Computed values

Q: What does r²SCAN+U give for Li3FeNbO5 in Cm?
A: The maximum on-site magnetic moment is 3.41 μ_B, the μ_0M_s is 0.00 T and the energy by which FM order is favored over the best competing order is -34 meV per magnetic atom.

Q: What does r2SCAN give for Mn3 O8 Ti2 in C2/m, no. 12?
A: The maximum on-site magnetic moment is 3.95 μ_B, the μ_0M_s is 0.00 T and the energy by which FM order is favored over the best competing order is -30.5 meV per magnetic atom.

Q: What does r2SCAN give for Ge1 O6 Tc2 in P$\bar{3}$1m, no. 162?
A: The maximum on-site magnetic moment is 1.06 μ_B, the μ_0M_s is 0.00 T and the energy by which FM order is favored over the best competing order is -57 meV per magnetic atom.

Q: What does r2SCAN give for Cu1 Mn2 O4 in Imma, no. 74?
A: The maximum on-site magnetic moment is 3.84 μ_B, the μ_0M_s is 1.10 T and the energy by which FM order is favored over the best competing order is 7 meV per magnetic atom.

Task: estimate the r²SCAN+rVV10 result for Cl6 Cs2 Mn1 Rb1 in P2$_{1}$/c, no. 14 (remark: the magnetic order is undecided).
Answer: maximum on-site magnetic moment 3.61 μ_B, μ_0M_s 0.15 T and energy by which FM order is favored over the best competing order 0.0 meV per magnetic atom

Q: What does r2SCAN give for Au2 Co3 Fe11 in Pm$\bar{3}$m, no. 221?
A: The maximum on-site magnetic moment is 3.04 μ_B, the μ_0M_s is 2.16 T, the Fermi-level spin polarization magnitude is 46 % and the energy by which FM order is favored over the best competing order is 228.8 meV per magnetic atom.

Q: What does r²SCAN+rVV10 give for K1 Mn1 Te2 in I$\bar{4}$m2, no. 119?
A: The maximum on-site magnetic moment is 4.12 μ_B, the μ_0M_s is 0.36 T, the Fermi-level spin polarization magnitude is 100 % and the energy by which FM order is favored over the best competing order is 30 meV per magnetic atom.

Task: estimate the r2SCAN result for Eu1 Ni2 in Fd$\bar{3}$m, no. 227.
Answer: maximum on-site magnetic moment 6.81 μ_B, μ_0M_s 1.67 T, Fermi-level spin polarization magnitude 45 % and energy by which FM order is favored over the best competing order 67 meV per magnetic atom

Q: What does r2SCAN give for O3 Re1 in P6/mmm, no. 191?
A: The maximum on-site magnetic moment is 0.18 μ_B, the μ_0M_s is 0.09 T, the Fermi-level spin polarization magnitude is 69 % and the energy by which FM order is favored over the best competing order is 0.0 meV per magnetic atom.

Task: estimate the r2SCAN result for Co3 Mn1 in Fm$\bar{3}$m, no. 225.
Answer: maximum on-site magnetic moment 3.36 μ_B, μ_0M_s 2.30 T, Fermi-level spin polarization magnitude 55 % and energy by which FM order is favored over the best competing order 218 meV per magnetic atom
In experiments on Co0.75Mn0.25 (alloy, Fm-3m), the ordered moment is 0.6 μB (for Co, average moment) and the saturation moment per atom is 0.5 μB (magnetisation).

Q: What does HSE06 give for Li2 Mg5 Ni3 O10 in P$\bar{1}$, no. 2?
A: The maximum on-site magnetic moment is 1.68 μ_B and the μ_0M_s is 0.00 T.

Task: estimate the r²SCAN+rVV10 result for Fe1 P1 Se3 in P$\bar{1}$, no. 2.
Answer: maximum on-site magnetic moment 3.44 μ_B and μ_0M_s 0.00 T
When Fe1 P1 Se3 (R-3) is measured, the ordered moment is 4.2 μB (for Fe, 1.5 K, neutron powder diffraction).